Ba2CdTe3 (Pnma): calculated and measured properties

Volume
- calculated, r2SCAN+rVV10: 37.38 Å³/atom
- calculated, MACE-MPA-0 (machine-learned potential): 38.84 Å³/atom
- calculated, r2SCAN meta-GGA: 38.3 Å³/atom
- calculated, r2SCANh: 38.18 Å³/atom
- calculated, DFT (PBEsol): 36.23 Å³/atom
- measured: 37.20 Å³/atom (293 K, diffraction)